Computed values

compound  space group  system  theory  remark  result  experimental value
beta-GaS  P63/mmc  -  HSE06+D3  without LO-TO splitting  top zone-centre optical mode 370 1/cm  highest zone-centre phonon = 359.9 cm⁻¹ (β, 298 K, A1g mode, Raman)
monoclinic AuRb₄I₂Cl  #10  -  r²SCAN  -  lattice constant a 8.683 Å; b 5.007 Å; lattice constant c 8.703 Å; mass density 3.852 g cm⁻³; average nearest-neighbor distance 3.478 Å; lattice angle β of the conventional cell 109.4 degrees  -
cubic AgSc₃Mg₄  #229  -  GGA-PBEsol  -  ΔH_f -0.03 eV atom⁻¹  -
tetragonal Ir₂Zr₂La  #139  -  optB88-vdW  -  volume 23.0 Å³/atom  -
tetragonal NiFe₂Mn₂  #107  uniaxial strain ∥ [001]: +0.5%  r²SCAN  -  lattice constant a 2.661 Å; lattice constant c 18.36 Å; mass density 7.159 g cm⁻³; average nearest-neighbor distance 2.538 Å; minimum first-shell distance around Fe 2.457 Å; longest Fe–neighbour distance in the first coordination sphere 2.661 Å  -
Hg4SiGe3  R3m  -  DFT-LDA  -  volume 24.7 Å³/atom  -
orthorhombic InPt₂Sr₂  #71  -  GGA-PBEsol  -  volume 24.5 Å³/atom  InPt2Sr2 (C2/c): volume = 24.86 Å³/atom (diffraction)
rhombohedral GaIn₄P₂Sb₃  #160  -  HSE  -  volume 29.9 Å³/atom  -
alpha-divanadium pentoxide  #59  -  r²SCAN  doubtful: two programs disagree under PBEsol  lattice constant c 4.373 Å; minimum first-shell distance around O 1.573 Å  a = 3.571, b = 11.544, c = 4.383 Å (diffraction, on the paper's own axes)
CaPb4S5  Immm  -  GGA-PBEsol  -  electron effective mass 0.25 m_0  -
orthorhombic Ga₆InP₇  #44  (001) biaxial strain, ε = +2.4%  B1WC  -  calculated direct band gap 2.087 eV  -
rhombohedral Zn₄CdSeTe₄  #160  (10-10) biaxial strain, ε = -1.2%  r²SCAN  -  frequency of the lowest Γ-point optical mode (negative values denote imaginary frequencies) 25.15 1/cm  -